Calculated properties

orthorhombic RhAl₃ [Cmcm, #63] by DFT (r2SCAN) → volume 15.2 Å³ per atom
monoclinic ordered ZnS₀.₆Se₀.₄ [C2, #5] by Stillinger-Weber (force field) → volume 21.2 Å³ per atom
K4Ag2Au2Se3S [Imm2] by DFT (PBEsol) → volume 26.1 Å³ per atom
NbRhNi [Amm2] by r2SCAN+rVV10 → volume 13.9 Å³ per atom
MgCd2Sc6In3 [C2/m] by DFT (r2SCAN) → volume 22.2 Å³ per atom
rhombohedral SrPtAl₂ [R3̄m, #166] by DFT (r2SCAN) → volume 23.0 Å³ per atom
monoclinic Hg₃Zn₃Se₃STe₂ [Cm, #8] by hybrid DFT (HSE06) → volume 27.6 Å³ per atom
tetragonal Ti₂W₂Ru₆CoNi₅ [I4̄2m, #121] by PET-OMat-S (machine-learned potential) → volume 13.1 Å³ per atom
tetragonal Y₂ZrSb₃ [I4/mmm, #139] by DFT (PBEsol) → volume 26.9 Å³ per atom
orthorhombic LaPdZn₂Si [Imm2, #44] by r2SCAN+SOC → volume 18.8 Å³ per atom
HBiSe2O6 [Cc] by rVV10 → volume 15.0 Å³ per atom
monoclinic MgCu₂GeS₃Se [Cm, #8] by DFT (r2SCAN) → volume 20.0 Å³ per atom
TaWAs2 [Amm2] by DFT (r2SCAN) → volume 16.5 Å³ per atom
Ti5Ni7 [P-3m1] by DFT (PBEsol) → volume 12.6 Å³ per atom
orthorhombic CsPbBr₃ [Cmcm, #63] by hybrid DFT (HSE06) → volume 39.9 Å³ per atom [lab value: CsPbBr3 (Pnma): volume = 39.66 Å³/atom (293 K, diffraction)]
orthorhombic AgAu₅Cu [Imm2, #44] by PET-OMat-S (machine-learned potential) → volume 17.1 Å³ per atom
orthorhombic ordered Mo₂.₅W₀.₅Al₄ [Amm2, #38] by PET-MAD-S 1.6 (machine-learned potential) → volume 15.2 Å³ per atom
cubic ordered BaHf₀.₅Zr₀.₅O₃ [Fm3̄m, #225] by DFT (PBEsol) → volume 14.4 Å³ per atom
L21 TiFe₂Al by MACE-MPA-0 (machine-learned potential) → volume 12.4 Å³ per atom
monoclinic Sr₃Au₂Ge₂ [C2/m, #12] by DFT (PBEsol) → volume 27.2 Å³ per atom
MoMn2Si [C2/m] by BEEF-vdW → volume 12.1 Å³ per atom
scheelite-type ZrSiO₄ by N12 → volume 9.6 Å³ per atom [lab value: volume = 9.81 Å³/atom (diffraction)]
InGaAl4Sb6 [Cm] by GAM → volume 32.1 Å³ per atom
monoclinic ordered Rb₀.₅Na₀.₅PbSb [Cm, #8] by PET-MAD-S 1.6+D3(BJ) (machine-learned potential) → volume 35.4 Å³ per atom